Calculations on SrAlBi2 (space group P4/mmm) with hybrid DFT (HSE06) yield a density of states within about 0.2 eV of the Fermi level of 0.326 states/eV per atom and a mean Fermi velocity of 9.470 10⁵ m/s.

With DFT (PBEsol), we obtain for cubic Co2Ta (space group Fd-3m) (using the PuCo2 cell parameters) a mean distance to the nearest neighbour of 2.587 Å and a mean distance from the Ta site to its 16 nearest neighbours of 2.901 Å.

Calculations on Sn4Si9C (space group Cm) with DFT (PBEsol) yield a volume of 21 Å³ per atom.

Calculations on tetragonal BiCsNa2Se4 (space group I-42m) with DFT (PBEsol) yield a mean electron mass of 0.64 electron masses.

Calculations on tetragonal AlGaS4Zn (space group I-4) ((001)-plane biaxial strain: -2.4%) with DFT (PBEsol) yield a mean electron mass of 0.26 electron masses.

With DFT (r2SCAN), we obtain for Ba2SrAu3In9 (space group Fmm2) a lattice constant a of 6.729 Å, a lattice constant b of 20.13 Å, a lattice constant c of 12.14 Å, a density of 8.025 g/cm³ and a mean distance to the nearest neighbour of 2.935 Å.

With DFT (r2SCAN), we obtain for Ru2NiAl4 (space group R-3m) an energy of formation of -0.6 eV per atom.

With MACE-MPA-0 (machine-learned potential), we obtain for orthorhombic Co3ScZr2 (space group Immm) a lowest optical phonon at the zone centre (negative if imaginary) of 79.05 cm⁻¹.

With DFT (r2SCAN), we obtain for Cd2Ga3AlIn2 (space group C2/m) a density of 6.850 g/cm³, a mean distance to the nearest neighbour of 2.939 Å and a mean distance from the Cd site to its 12 nearest neighbours of 3.178 Å.

With DFT (PBEsol), we obtain for monoclinic Ge3La3Ru2 (space group C2/m) (+2% (010) biaxial strain, out-of-plane dimension fixed) a density of states within about 0.2 eV of the Fermi level of 0.571 states/eV per atom, an energy relative to the unstrained cell of 8.823 meV/atom and a mean in-plane stress, positive in tension of 3.007 GPa.

Calculations on Te (space group P3121) (-1.2% uniaxial strain along [0001]) with hybrid DFT (HSE06) yield a lattice constant a of 4.698 Å, a lattice constant c of 5.732 Å, a density of 5.802 g/cm³, a mean distance to the nearest neighbour of 2.788 Å, a shortest distance from Te to its first shell of neighbours of 2.788 Å and a longest distance from Te to its first shell of neighbours of 2.788 Å. In the lab, unstrained Te (hexagonal, P3121) shows a = 4.457, c = 5.927 Å. In the lab, unstrained Te (hexagonal-rhombohedral, metallic, P3121) shows a density of 6.24 g/cm³.

With DFT (r2SCAN), we obtain for trigonal BaSn2SrZn2 (space group P-3m1) a density of states within about 0.2 eV of the Fermi level of 0.197 states/eV per atom.

Calculations on monoclinic AgInSc2Se4 (space group P2/m) with SG4 yield a volume of 22 Å³ per atom.

With DFT (PBEsol), we obtain for orthorhombic GaInMo2O8 (space group Imm2) a net moment of 0.2 μB per atom.

Calculations on cubic FeGaMnV (space group F-43m) (under uniaxial strain of +3.6% in the [111] direction) with DFT (r2SCAN) (remark: doubtful) yield a net moment of 1.1 μB per atom. Measurements on unstrained FeGaMnV (alloy, disordered L2_1-type Heusler, Fe/Mn mixed 50:50, Fm-3m) find a saturation moment per atom of 0.23 μB (5 K, isothermal magnetization).

With DFT (r2SCAN), we obtain for monoclinic Mg2O7Ta2 (space group C2/m) (under uniaxial strain of -0.5% in the [100] direction) a lattice constant a of 6.520 Å, a lattice constant b of 8.778 Å, a lattice constant c of 5.300 Å, a density of 5.833 g/cm³, a mean distance to the nearest neighbour of 1.895 Å and a shortest distance from Mg to its first shell of neighbours of 2.007 Å.

With WC, we obtain for cubic CoMnRhSi (space group F-43m) ((001)-plane biaxial strain: -3%) a theoretical band gap of 0.0 eV.

With hybrid DFT (HSE06), we obtain for orthorhombic Co2Ge3Hf3Mo (space group Amm2) an energy of formation of -0.5 eV per atom.

With SevenNet-0 (machine-learned potential), we obtain for Mg2LaSbO6 (space group R3) an energy of formation of -2.5 eV per atom.

With r2SCAN-L, we obtain for cubic Cr2Ti (space group Fd-3m) (under 4 GPa) a theoretical band gap of 0.0 eV.

With DFT (r2SCAN), we obtain for Ga7P6Sb (space group Cm) an energy of formation of -0.4 eV per atom.

Calculations on monoclinic CLaRu2Si2Y (space group Cm) with DFT (r2SCAN) yield a mean distance from the Ru site to its first shell of neighbours of 1.895 Å.

With PET-MAD-S 1.6 (machine-learned potential), we obtain for tetragonal OSZn2 (space group I-42d) a volume of 15 Å³ per atom.

Calculations on Ni7Mg (space group Fm-3m) with DFT (LDA) (remark: doubtful: it includes the strain energy of another functional's geometry) yield an energy of formation of 0.0 eV per atom.